Crystal	Symmetry	System	Theory	Remark	Result	lab value
La₂SnO	P4/nmm	-	r2SCAN+rVV10	-	E_f -2.12 eV/atom	-
CoP (cobalt monophosphide)	Pnma	(011)-oriented surface	RPBE	on (011), next to Co	RPBE activation energy for H₂ dissociation from the gas phase 0.75 eV; E_TS for H₂ dissociation in RPBE 0.75 eV; dissociative chemisorption energy of H₂ with fragments on neighbouring sites at the RPBE level 0.75 eV	-
CsK₂Au₃Sb₂ (0001)	R3̄m	-	r2SCAN+rVV10	-	valence band maximum below the vacuum level 2.94 eV	-
CaTa₂O₆ (calcium metatantalate)	Pnma	-	r²SCAN	-	cell volume per atom 12.4 Å³/atom	volume = 12.41 Å³/atom (diffraction)